r2SCAN+rVV10 gives a nanosheet of MnPdO4 in #12 (2 layers) (remark: not the ground state) an electron affinity of 6.60 eV.
r2SCAN meta-GGA gives the (11-20) face of MgCuAs in #156 (4.1 Å film) an electron affinity of 3.85 eV.
r2SCAN+D3(BJ) gives a nanosheet of ZrS2Br2 in #2 (2 layers) an electron affinity of 4.58 eV.
PBEsol+D3(BJ)-ATM+SOC gives a thin (11-20)-oriented layer of InAl2NAs2 (about 8 Å thick (on the ordered crystal's own axes)) an electron affinity of 4.44 eV.
r2SCAN+D3(BJ)-ATM gives the (11-20) face of Li2Nb2Se3S in #156 (8.6 Å film) an electron affinity of 4.30 eV.
HSE06@PBE gives the (10-10) face of wurtzite CdSe in #186 (14.9 Å film) an electron affinity of 4.46 eV. Experiment gives CdSe (hexagonal, P63mc) an electron affinity of 4.95 eV.
r2SCAN meta-GGA gives the (11-20) surface of LiN3 in R-3m (8.1 Å film) an electron affinity of 2.19 eV.
HISS gives a nanosheet of PbBi2Po4 in #166 (2 layers) an electron affinity of 4.47 eV.
DFT (PBEsol) gives the (100) surface of Na3BrI2 in Immm (11.0 Å film) an electron affinity of 2.38 eV.
r2SCAN+SOC gives the (010) face of ZrTe2 in #12 (3.9 Å film) an electron affinity of 4.52 eV.
HSE06 hybrid DFT gives the (11-20) surface of CaCu2S2 in P-3m1 (7.7 Å film) an electron affinity of 2.37 eV.
HSE06+SOC predicts that a nanosheet of ordered HfS1.75Se0.25 has an electron affinity of 4.93 eV.
rev-vdW-DF2 gives a nanosheet of Hf3S3Se2Te in #8 (1 layer) (remark: doubtful) an electron affinity of 5.10 eV.
DFT (PBEsol) predicts that the (11-20) face of MgCd2STe2 in #156 (4.4 Å film) has an electron affinity of 3.49 eV.
AM05 predicts that the (100) face of Sr4Sb2O in #107 (9.9 Å film) has an electron affinity of 1.29 eV.
HSE06 hybrid DFT predicts that the (010) face of AgAlTe2 in #31 (8.8 Å film) has an electron affinity of 3.96 eV.
r2SCAN meta-GGA predicts that the (101) face of Rb2TeCl2Br4 in #87 (18.3 Å film) has an electron affinity of 3.78 eV.
DFT (PBEsol) predicts that the (100) face of Cs2ReFBr5 in #107 (11.2 Å film) (remark: not the ground state) has an electron affinity of 4.69 eV.
HISS gives the (010) surface of LuSeO3F in P21/m (3.4 Å film) an electron affinity of 2.03 eV.
HSE06 hybrid DFT predicts that the (001) surface of ScAgTe2 in P-421m (13.7 Å film) has an electron affinity of 3.96 eV.
HSE06 hybrid DFT gives the (010) face of BaCaC2O6 in #11 (10.4 Å film) an electron affinity of 1.62 eV.
r2SCAN meta-GGA gives a nanosheet of U4O8Br3Cl (remark: doubtful) an electron affinity of 6.40 eV.
HSE06+D3(BJ) gives a nanosheet of o-SiP2 in #62 (2 layers) an electron affinity of 4.00 eV.
HSE06 hybrid DFT gives a nanosheet of MoTe2 in #186 (2 layers) an electron affinity of 3.74 eV. As measured, MoTe2 (P63/mmc) has an electron affinity of 4.14 eV (film, 5.6 nm, UPS valence edge combined with the Tauc gap).